Computed values

Compound & Symmetry & Functional & Remark & Average volume per atom [Å³ per atom] & measured \\
\hline
Ba2SrAg & Pnma & GGA-PBEsol & - & 43.8 & - \\
Hf2Se3 & P21/m & r²SCAN & - & 23.2 & - \\
Pb2HgS3 & C2/m & PET-OMat-S (machine-learned potential) & - & 26.4 & - \\
AgCu3 & R-3m & r²SCAN & - & 13.1 & - \\
tetragonal In2SbTi5 & I4/mmm & PET-OMAD-S (machine-learned potential) & - & 17.8 & - \\
HfTiNb2Ge2 & I4mm & GGA-PBEsol & - & 17.2 & - \\
PdAu4Ag4 & I4/mmm & EAM (force field) & - & 16.6 & - \\
Hf4Te7S & P3m1 & r2SCAN+D3(BJ) & - & 30.1 & - \\
Ba2Ca4AlPb & P-1 & r²SCAN & - & 40.4 & - \\
monoclinic Al6IrRh & C2/m & PET-MAD-S 1.6 (machine-learned potential) & - & 15.3 & - \\
monoclinic Al3GaMg4Se6Te4 & Cm & BEEF-vdW & - & 27.2 & - \\
tetragonal Ag2Cu6Ni3Rh & I4mm & GGA-PBEsol & - & 12.2 & - \\
monoclinic AlBGa4N4Sb2 & Cm & optB88-vdW & - & 15.6 & - \\
orthorhombic Hf4N & Cmmm & r2SCAN+rVV10+SOC & - & 18.3 & - \\
monoclinic SSi2 & P2_1/m & rev-vdW-DF2 & doubtful: it relaxed to a cell whose proportions differ from the given one's by over 8% & 21.2 & - \\
monoclinic HgS2Te3Zn4 & Cm & PET-OMat-S (machine-learned potential) & - & 26.7 & - \\
AcBr2I & Cmcm & MACE-MPA-0 (machine-learned potential) & - & 35.4 & - \\
rhombohedral B3FeRu2 & R32 & HISS & - & 9.1 & - \\
Ta2Ti3NbMo10 & Amm2 & GGA-PBEsol & - & 15.7 & - \\
rhombohedral Cl6PtRa & R-3m & HSE & - & 27.7 & - \\
hexagonal TiZn3 & P6_3/mmc & vdW-DF-C09 & - & 14.1 & TiZn3 (Pm-3m): volume 15.20 Å³/atom (diffraction) \\
Sr3Au2Al7 & R-3m & PET-OMat-S (machine-learned potential) & - & 22.0 & - \\
monoclinic HKO & P2_1/c & MACE-MPA-0+D3(BJ) (machine-learned potential) & - & 13.7 & volume 14.04 Å³/atom (diffraction) \\
tetragonal InS4Sc8 & I4/m & GGA-PBEsol & - & 20.0 & - \\